Simulation summary

| crystal | space group | method | remark | calculated band gap [eV] | expt. |
|---|---|---|---|---|---|
| Cs4Pm3TmS8 | R-3m | HSE06 | 4f levels left out | 2.96 | - |
| Li4Ti3S8 | R-3m | r2SCAN | - | 0.46 | - |
| La3InCrS7 | P1 | HSE06 | - | 2.13 | - |
| C7H4BClF3KO | P21/c | HSE06 | - | 4.21 | - |
| RbGdW2O8 | C2/c | HSE06 | - | 5.20 | - |
| La3RhSn2 | Pnma | r2SCAN | - | 0.00 | - |
| Gd2YMg3RhIr2 | Amm2 | r2SCAN | - | 0.00 | - |
| Ba2Cu3ScO6 | P4/mmm | HSE06 | - | 2.50 | - |
| C8H16HgN6S2 | C2/c | r2SCAN+rVV10 | - | 3.88 | - |
| VW2Se4S2 | P3m1 | HSE06 | - | 0.00 | - |
| FeCoP2 | Pmc21 | r2SCAN | - | 0.00 | - |
| Sr2Pt3AuGa4 | P-4m2 | r2SCAN | - | 0.00 | - |
| Ba6Sr12Ca | R-3 | r2SCAN | - | 0.00 | - |
| Y8As3Te4Se | R-3m | r2SCAN+rVV10 | - | 0.00 | - |
| PdSnSb | P21/c | HSE06 | - | 0.00 | - |
| tin niobate | R3 | HSE06 | - | 3.23 | SnNb2O6 (C2/c): optical gap 2.33 eV (roughly, with about 2.45 eV in most powders from a flux, at an unstated temperature, by diffuse reflectance) |
| Y8PtGa2 | C2/m | r2SCAN | - | 0.00 | - |
| CsCeHgBr6 | P312 | HSE06 | - | 3.13 | - |
| LiAgMgF4 | Imma | HSE06 | - | 4.26 | - |
| half-Heusler TaIrSn | - | HSE06 | - | 1.60 | optical gap 2.4 eV (diffuse reflectance) |
| MnSc6O12 | R-3 | HSE06 | - | 1.28 | - |
| LiAgMoCl6 | P-31c | HSE06 | - | 1.16 | - |
| Ca2MnPd3As4 | P-4m2 | HSE06 | - | 0.00 | - |
| Zr2ON2 | P1 | HSE06 | - | 2.83 | - |
| Cu4HfSe4 | I-42m | r2SCAN | - | 1.54 | - |
| aluminum arsenate | P21 | HSE06 | - | 6.28 | - |
| C16H28N6O18P4Zn2 | P-1 | r2SCAN+rVV10 | - | 4.05 | - |
| Cs2PaSe3 | Cmcm | HSE06 | - | 2.04 | - |
| K4Tb3TmSe8 | R-3m | HSE06 | 4f levels left out | 2.68 | - |
| Ruddlesden–Popper NaSmTiO4 | P4/nmm | HSE06 | 4f levels left out | 4.26 | - |
| K2Mn(SeO3)2 | R-3m | r2SCAN+U | - | 3.77 | - |
| YPd2Sb | Fm-3m | r2SCAN | - | 0.00 | - |